Ga₃B₂As₅ (R3m, No. 160); DFT-PBEsol; formation energy: -0.01 eV/atom
SrCa2PbTe3Se (Pm); DFT-r2SCAN; formation energy: -1.65 eV/atom
hexagonal TiB₂; MS0 (remark: doubtful: it includes the strain energy of another functional's geometry); formation energy: -1.04 eV/atom; vs experimental value: formation enthalpy = -323.84 kJ/mol, or -1.1188 eV/atom (AlB2 type, 298 K)
Si3GeSn2 (I-4m2); DFT (LDA); formation energy: 0.13 eV/atom
Sc₂SbAs (R-3m, No. 166); optB88-vdW; formation energy: -1.24 eV/atom
YZnSi (I4₁md, No. 109); DFT (LDA); formation energy: -0.70 eV/atom
La2Ga3C (Imm2); AM05 (remark: doubtful: it includes the strain energy of another functional's geometry); formation energy: -0.28 eV/atom
ScRuGa₅ (P4/mmm, No. 123); MS1; formation energy: -0.50 eV/atom
Sr2Mg2SeS3 (Pmm2); DFT-r2SCAN; formation energy: -1.97 eV/atom
LiCaN (P4₂/mmc, No. 131); DFT-HSE06 (remark: doubtful: it includes the strain energy of another functional's geometry); formation energy: -0.65 eV/atom; vs experimental value: LiCaN (Pnma): formation enthalpy = -217 kJ/mol (powder, high-temperature oxide melt drop solution calorimetry)
ScInWO₆ (P-31c, No. 163); DFT-r2SCAN; formation energy: -2.61 eV/atom
CrW₃Sb₈ (P422, No. 89); DFT-HSE06 (remark: not the ground state; doubtful); formation energy: 0.23 eV/atom
emplectite (CuBiS₂); DFT (LDA) (remark: doubtful: it includes the strain energy of another functional's geometry); formation energy: -0.35 eV/atom; vs experimental value: formation enthalpy = -138.2 kJ/mol (298 K, EMF)
CaRhP (I4₁md, No. 109); optB88-vdW; formation energy: -1.06 eV/atom
RhPtAl₂ (Cmmm, No. 65); MACE-MPA-0 (machine-learned potential); formation energy: -1.01 eV/atom
W8NbMo (P-1); vdW-DF2; formation energy: -0.03 eV/atom